Simulation summary

Within WC, FeCo2Ni (P-6m2) is found to have a magnetization M of 1.57 μ_B/atom.
Within PET-OMat-S (machine-learned potential), MoHg6 (Fm-3m) (remark: without LO-TO splitting) is found to have a top zone-centre optical mode of 136 cm-1.
Within PET-OMAD-S (machine-learned potential), NaMoSO (R3m) ((0001)-plane biaxial strain: +1%) is found to have a volume per atom of 13.5 Å³/atom.
Within DFT (PBEsol), Co3Cu4Al5 (Cmm2) is found to have a magnetization M of 0.18 μ_B/atom.
Experiment gives CuInS2 (I-42d) a formation enthalpy of -222 kJ/mol (give or take 0.034, from 902 to 1,110 K, by Knudsen-cell mass spectrometry). chalcopyrite copper indium sulfide (I-42d) was studied in PET-MAD-S 1.6+D3(BJ) (machine-learned potential), where its formation energy equals -0.69 eV per atom.
Within DFT (PBE), ordered Hf0.25Zr0.75O2 (Amm2) is found to have a unit cell dimension a of 3.615 Å, a length of lattice vector b of 7.226 Å, a unit-cell edge length c of 10.54 Å, a crystal density of 7.001 g/cm³, a mean nearest-neighbour (NN) spacing of 2.074 Å and a minimum distance from O to its nearest neighbors of 2.064 Å.
cubic lead zirconium oxide was studied in DFT (PBE) (remark: without LO-TO splitting), where its top zone-centre optical mode equals 520 cm-1.
Within DFT (PBE), NbMoRuCo (Pmmm) (ε_biax = +2.4% in the (001) plane, all other strains zero) is found to have a DOS within ~0.2 eV of E_F of 1.206 states/eV per atom, a Fermi-surface average of v_F of 4.017 10⁵ m/s and a ⟨σ_∥⟩ (tension positive) of 10.93 GPa.